orthorhombic NbSrNO2 [Ima2] (at 15 GPa) was studied in r²SCAN, where its volume equals 12.4 A^3/atom.
triclinic C6H10N22O4 [P-1] (at 3 GPa) was studied in DFT-LDA, where its volume equals 8.1 A^3/atom. In the lab, C6H10N22O4 (P-1) at ambient pressure shows a volume of 10.11 Å³/atom (173 K, diffraction).
C [C2/m] (+0.5% uniaxial strain along [100]) was studied in r²SCAN, where its volume equals 6.1 A^3/atom. In the lab, unstrained C (Fd-3m) shows a volume of 5.67 Å³/atom (diffraction).
Within r²SCAN, TiMnO3 [R3c] (at 7.5 GPa) is found to have a volume of 10.3 A^3/atom. When TiMnO3 (R-3) at ambient pressure is measured, the volume is 10.89 Å³/atom (diffraction).
Within PET-OMAD-S+D3(BJ) (machine-learned potential), monoclinic Sb2STe2 [Cm] is found to have a volume of 26.3 A^3/atom.
Within PET-OMat-S (machine-learned potential), hexagonal Al3Au2IrHf3 [P-62m] (at 4 GPa) is found to have a volume of 17.5 A^3/atom.
rhombohedral Al9NiMoTa [R3] (at 10 GPa) was studied in EAM (force field), where its volume equals 14.9 A^3/atom.
Within r²SCAN, hexagonal Zn6Ba5 [P-6m2] is found to have a volume of 31.0 A^3/atom.
orthorhombic PdAu2Ta [Pmmn] was studied in WC, where its volume equals 16.3 A^3/atom.
orthorhombic IrMoSi [Pnma] was studied in r²SCAN, where its volume equals 14.1 A^3/atom.
Ca3Mg2Cu2As4 [P-3m1] was studied in optB88-vdW, where its volume equals 21.4 A^3/atom.
tetragonal Zr3Bi4O12 [I4/mmm] was studied in rev-vdW-DF2, where its volume equals 14.3 A^3/atom.
rhombohedral BeCd4STe4 [R3m] was studied in HISS, where its volume equals 30.2 A^3/atom.
Within MACE-MPA-0 (machine-learned potential), tetragonal InV3 [P4/mmm] is found to have a volume of 15.4 A^3/atom.
Within HISS, trigonal ZnHg2Te3 [P-3m1] is found to have a volume of 26.3 A^3/atom.
Within DFT-LDA, hexagonal vanadium(IV) telluride (VTe2) [P63mc] (remark: doubtful) is found to have a volume of 23.3 A^3/atom. When VTe2 (C2/m) is measured, the volume is 24.47 Å³/atom (diffraction).
Within PET-OMat-S (machine-learned potential), orthorhombic W3Ta2N5 [Amm2] (+2% biaxial strain in the (001) plane) is found to have a volume of 10.9 A^3/atom.
Within GGA-PBEsol, cubic trinickel silicide (Ni3Si) [Fm-3m] is found to have a volume of 10.5 A^3/atom.
trigonal In2Pd4Zr3 [P-3m1] (at 3 GPa) was studied in HSE, where its volume equals 17.9 A^3/atom.
Within PET-MAD-S 1.6+D3(BJ) (machine-learned potential), monoclinic C4F12O5Sb2 [C2/c] is found to have a volume of 13.7 A^3/atom. Experimentally, it has a volume of 14.76 Å³/atom (diffraction).
HgZn4S2Te3 [R3m] (-0.5% biaxial strain in the (0001) plane) was studied in Stillinger-Weber (force field), where its volume equals 25.6 A^3/atom.
CoNiAlSi2 [Pm] was studied in r²SCAN, where its volume equals 12.3 A^3/atom.
cubic titanium(III) nitride (TiN) [Pm-3m] was studied in GGA-PBEsol, where its volume equals 11.4 A^3/atom. In the lab, TiN (Fm-3m) shows a volume of 9.51 Å³/atom (diffraction).
Hf5Zr3N8 [P2/m] (-1.5% biaxial strain in the (001) plane) was studied in MACE-MPA-0 (machine-learned potential), where its volume equals 11.7 A^3/atom.